According to PBEsol, ScTlS2 (P63/mmc) (+2% biaxial strain in the (10-10) plane, other dimensions held) has an ε$_s$ of 35.1. According to HSE06@PBE, As$_2$O$_9$Si$_3$ (P6$_3$/m) has a theoretical E$_g$ of 6.35 eV. At the PBE+U level, Cu$_2$MnNb$_2$O$_8$ (C2/c) shows a maximum local spin moment of 4.590 Bohr magnetons. According to PET-OMAD-S (machine-learned potential), Ge$_4$S$_2$SeTe (Cm) (-1.5% uniaxial strain along [001]) has an E(ε) − E(0) of 0.895 meV/atom and a σ$_{uniaxial}$ (tensile > 0) of -0.788 GPa. According to r2SCAN, Mg$_6$S$_4$SeTe (P3m1) has a ΔH$_f$ of -1.50 eV per atom. In experiments on BaO3Ti (Pm-3m), the band gap is 3.41 eV (thermal gap from high-temperature equilibrium conductivity (above 600 C), conductivity minimum vs PO2). According to PBE+U, cubic perovskite BaO$_3$Ti (started as Pmmm) has a theoretical E$_g$^dir of 2.247 eV. According to mBJ, O$_{12}$Sn$_3$Sr$_4$Zr (Pmmm) (at 2 GPa) (remark: doubtful) has a direction-averaged hole mass m$_h$ (harmonic mean) of 1.341 m_e. At the MACE-MPA-0 (machine-learned potential) level, MgO$_2$Zn (P3m1) (-0.8% uniaxial strain along [0001]) shows an atomic volume of 12.2 Å^3/atom. At the PBEsol level, CdSSe$_4$Zn$_4$ (Imm2) (+2.4% shear strain between [001] and [100]) shows a direction-averaged hole mass m$_h$ (harmonic mean) of 0.234 m_e, an E(ε) − E(0) of 1.477 meV/atom and a σ$_{shear}$ of 0.864 GPa. According to PET-OMAD-S (machine-learned potential), Al$_2$As$_6$GaIn$_3$ (P3m1) has a C$_{44}$ of 25.14 GPa, a ν$_{VRH}$ of 0.290, an empirical Vickers hardness estimate of 4.354 GPa, a longitudinal sound speed in the polycrystalline material of 4.428 km/s, a shear sound speed (polycrystalline) of 2.406 km/s and a Θ$_D$ (elastic) of 271.5 K. According to PBEsol, HfO$_8$Zr$_3$ (Cmmm) (remark: doubtful) has a direction-averaged hole mass m$_h$ (harmonic mean) of 0.701 m_e. According to MACE-MPA-0+D3(BJ) (machine-learned potential), BiSbTe$_2$ (P3m1) (+1.2% uniaxial strain along [1-100]) has an E(ε) − E(0) of 0.520 meV/atom and a σ$_{uniaxial}$ (tensile > 0) of 0.425 GPa. According to PBE+U, F$_7$Mn$_2$O$_2$Rb$_3$ (C2/c) has a ΔH$_f$ of -2.54 eV per atom. At the PBEsol level, B$_8$CrW (C2/m) (+0.8% biaxial strain in the (010) plane) shows a density of states N(E) averaged over approximately E$_F$ ± 0.2 eV of 0.108 states/eV per atom, an E(ε) − E(0) of 2.498 meV/atom and an avg. in-plane stress (+ = tension) of 6.336 GPa. When N4Si3 (cubic spinel (gamma), Fd-3m) is measured, the longitudinal speed of sound is 12.55 km/s (ceramic, Brillouin scattering). When N4Si3 (phase not stated) is measured, the transverse speed of sound is 6000 m/s (ceramic, hot isostatically pressed, acoustic microscopy pulse echo) and the Debye temperature is 1248 K. At the PBE level, willemite-II N$_4$Si$_3$ shows a longitudinal sound speed in the polycrystalline material of 11.50 km/s, a shear sound speed (polycrystalline) of 6.617 km/s and a Θ$_D$ (elastic) of 1024 K. When unstrained Fe2Y (MgCu2 type, Fd-3m) is measured, the ordered moment is 1.77 μB (for Fe). At the RPBE level, MgCu2-type Fe$_2$Y (-4.5% biaxial strain in the (111) plane) shows a density of states N(E) averaged over approximately E$_F$ ± 0.2 eV of 0.964 states/eV per atom, a DOS spin polarization near E$_F$ of -5.52 % and a maximum local spin moment of 1.870 Bohr magnetons. At the PET-MAD-S 1.6 (machine-learned potential) level, N$_7$V$_2$W$_5$ (Amm2) shows a bulk modulus B of 332 GPa. At the PBE+D3(BJ) level, S$_2$Se$_2$SnTi (C2/m) (+2% uniaxial strain along [010]) shows an atomic volume of 22.3 Å^3/atom. At the PBEsol level, CaHf$_2$O$_6$Pb (P4/mmm) (at 3 GPa) (remark: doubtful) shows a direction-averaged hole mass m$_h$ (harmonic mean) of 0.508 m_e. At the r2SCAN level, MoNb$_4$W$_3$ (Pm) (-3% biaxial strain in the (001) plane) shows a density of states N(E) averaged over approximately E$_F$ ± 0.2 eV of 0.559 states/eV per atom, an E(ε) − E(0) of 26.78 meV/atom and an avg. in-plane stress (+ = tension) of -9.136 GPa. According to optB88-vdW, CoO$_2$Pt (R$\bar{3}$m) (-2.25% biaxial strain in the (0001) plane) has an average Fermi velocity of 5.553 10⁵ m/s. According to PBEsol, LiBiO2 (I41/amd) has a direction-averaged hole mass m$_h$ (harmonic mean) of 0.143 m_e. According to PET-OMat-S (machine-learned potential), Hf$_2$NiSi$_8$Ti (Pm) has a min. optical phonon freq. at Γ (imag. as negative) of 93.33 cm^-1. According to PBEsol+U, AlCu$_4$Ga$_3$O$_8$ (P$\bar{3}$m1) (remark: doubtful) has a direction-averaged hole mass m$_h$ (harmonic mean) of 2.829 m_e. At the PET-MAD-S 1.6 (machine-learned potential) level, Cd$_2$Ge$_2$Y (P$\bar{3}$m1) shows an atomic volume of 23.2 Å^3/atom. According to PBEsol, Ag5NiSn2 (Pm) has a ΔH$_f$ of -0.01 eV per atom. According to GFN1-xTB (tight binding), InGa5N6 (P3m1) (+1.5% biaxial strain in the (0001) plane) has an atomic volume of 13.9 Å^3/atom. At the Stillinger-Weber (force field) level, Cd$_2$Se$_3$Zn (I$\bar{4}$m2) (+3% biaxial strain in the (001) plane) shows an atomic volume of 26.8 Å^3/atom. At the PBE level, Co$_{15}$Fe$_2$Y$_2$ (R$\bar{3}$m) shows a maximum local spin moment of 2.600 Bohr magnetons. According to PBE, a free-standing 2D crystal of Se$_3$SnTeZr (remark: doubtful) has a vacuum work function of 5.30 eV. According to HSE06@PBE, a sheet of BAs has a theoretical E$_g$ of 1.19 eV. When unstrained V (Im-3m) is measured, the density is 6120 kg/m³ (323 K). At the PBEsol level, bcc V (+0.5% biaxial strain in the (110) plane) shows a mass per unit volume of 6.513 g/cm3, an average nearest-neighbor distance of 2.555 Å, a min. V–1NN distance of 2.555 Å, a maximum first-shell bond length around vanadium of 2.575 Å and a strain along the (110) plane normal of -0.702 %.